TiWVC3 (P3m1) was studied in DFT (PBEsol), where its electronic DOS in a window of about ±0.2 eV centered on the Fermi energy equals 0.465 states/eV per atom, its modulus of rigidity (Hill average) equals 212.2 GPa, its modulus of elasticity (Hill average) equals 523.0 GPa, its stiffness matrix element C11 equals 604.4 GPa, its stiffness matrix element C12 equals 165.3 GPa and its stiffness matrix element C13 equals 209.4 GPa.

Within vdW-DF, HfS2 (Pca21, orthorhombic) is found to have a minimum optical phonon frequency ω_min at the Γ point (imaginary modes negative) of 64.86 1/cm.

Ce3CrN (Pm-3m, cubic) was studied in MACE-MPA-0 (machine-learned potential), where its ΔHf equals -0.35 eV/atom.

Cd2Sb2O7 (C2/m) was studied in Hartree-Fock, where its minimum optical phonon frequency ω_min at the Γ point (imaginary modes negative) equals 78.53 1/cm.

Within PBEsol+U+D3(BJ)-ATM, tetragonal SrTiO3 (I4/mcm, tetragonal) is found to have a low-frequency dielectric constant of 86.6. Experimentally, it has a static permittivity of 20000 (tetragonal perovskite, 4 K, low-temperature saturation value, quantum paraelectric).

Within rev-vdW-DF2, alpha-BaZrP2O8 (C2/m) is found to have a computed bandgap energy of 4.32 eV.

Within DFT-LDA, Ruddlesden–Popper Sr3Ti2O7 (I4/mmm, tetragonal) (under biaxial strain of -1.6% in the (001) plane) is found to have an energy relative to the unstrained structure of 7.661 meV atom⁻¹ and an average in-plane stress (σxx + σyy)/2 (tensile > 0) of -6.098 GPa.

Ru2AlCu (R-3m) (on the lattice of Ru2NiCu) was studied in r²SCAN+rVV10, where its computed bandgap energy equals 0.00 eV.

BaCdIn3 (I-4m2, tetragonal) (+2% [100] uniaxial strain, lateral dimensions fixed) was studied in HISS, where its computed bandgap energy equals 0.00 eV.

Ca3AlGa2Si2NbO14 (C2) (-0.5% uniaxial strain along [100]) was studied in HSE06 hybrid DFT, where its computed bandgap energy equals 5.42 eV.

Within r2SCAN meta-GGA, hexagonal FeGe (P6/mmm, hexagonal) (under biaxial strain of -1.5% in the (10-10) plane) (remark: without LO-TO splitting) is found to have a highest phonon wavenumber at q = 0 (without LO–TO splitting) of 313 1/cm. In experiments on unstrained FeGe (cubic B20, P213), the highest zone-centre phonon is 290 cm⁻¹ (single crystal, far-infrared reflectivity).

InGaS2 (Cm, monoclinic) was studied in rev-vdW-DF2, where its crystal density equals 4.660 g/cm^3, its average nearest-neighbour interatomic distance equals 2.420 Å, its lattice parameter a equals 10.98 Å, its b-axis lattice constant equals 3.784 Å, its cell parameter along the c axis equals 4.559 Å and its lattice parameter β (conventional cell) equals 110.7 deg.

Ga3Al2As4Sb (R3m) (on the lattice of Ga3Al2P4Sb) was studied in vdW-DF-cx, where its computed bandgap energy equals 0.46 eV.

Mn2FeMoO6 (R3, rhombohedral) was studied in optB88-vdW (remark: doubtful), where its magnetic moment per atom equals 0.96 μ_B/atom.

Within HSE12s, PtPd2 (P-3m1) (remark: without LO-TO splitting) is found to have a highest phonon wavenumber at q = 0 (without LO–TO splitting) of 196 1/cm.

Within HSE06 hybrid DFT, Heusler TiNi2Ga is found to have a minimum optical phonon frequency ω_min at the Γ point (imaginary modes negative) of 92.68 1/cm.

CaCl2 (R-3m) was studied in vdW-DF3-opt1, where its mean atomic volume equals 26.6 Å3/atom. When CaCl2 (Pnnm) is measured, the volume is 28.09 Å³/atom (diffraction).

TaAg2Ga3 (P4mm, tetragonal) (lattice parameters set to TaAg2Al3 values) was studied in r2SCAN meta-GGA (remark: without LO-TO splitting), where its highest phonon wavenumber at q = 0 (without LO–TO splitting) equals 212 1/cm.

CsK3Au2Bi2 (Pm, monoclinic) was studied in MGGAC, where its electron effective mass m* equals 0.34 m_e.

Sr2IrPtGe6 (Amm2) was studied in DFT (PBEsol), where its ΔHf equals -0.64 eV/atom.

SrAuSb (P-6m2, hexagonal) was studied in HSE06 hybrid DFT (remark: without LO-TO splitting), where its highest phonon wavenumber at q = 0 (without LO–TO splitting) equals 150 1/cm.

Within PBEsol+D3(BJ), lime (CaO) is found to have a mean atomic volume of 13.2 Å3/atom. In experiments on it, the volume is 13.94 Å³/atom (298 K, diffraction).

Within EAM (force field), Mo3Co (Cmmm) (remark: doubtful: it relaxed to a cell whose proportions differ from the given one's by over 8%) is found to have a minimum optical phonon frequency ω_min at the Γ point (imaginary modes negative) of 71.26 1/cm.

Within HSE06 hybrid DFT, Ac2SeSBr2 (P-4m2, tetragonal) (under biaxial strain of +1.5% in the (001) plane) is found to have a computed bandgap energy of 3.88 eV.

SrLaAuGa (F-43m) was studied in HSE06 hybrid DFT, where its mean atomic volume equals 27.9 Å3/atom.

Within r2SCAN meta-GGA, PbSnTe2 (R-3m, rhombohedral) is found to have a ΔHf of -0.38 eV/atom.

Within DFT (PBEsol), GaAlAs2 (R-3m, rhombohedral) is found to have a ΔHf of -0.13 eV/atom.

Within MEAM (force field), D022 VPd3 (I4/mmm, tetragonal) (under biaxial strain of +1% in the (001) plane) is found to have a mean atomic volume of 14.6 Å3/atom. When unstrained VPd3 (I4/mmm) is measured, the volume is 14.34 Å³/atom (diffraction).

BiSbTe2I2 (Pm, monoclinic) was studied in HSE06+D3(BJ), where its computed bandgap energy equals 1.29 eV.

Ca2HgPb (Fm-3m, cubic) (lattice parameters set to Ca2HgGe values) was studied in DFT (PBEsol), where its minimum optical phonon frequency ω_min at the Γ point (imaginary modes negative) equals 66.47 1/cm.

Within revTPSS, V2CO (R3m, rhombohedral) is found to have a ΔHf of -1.20 eV/atom.

Sn5Ge4Pb3 (P3m1, trigonal) was studied in r2SCAN meta-GGA, where its ΔHf equals 0.15 eV/atom.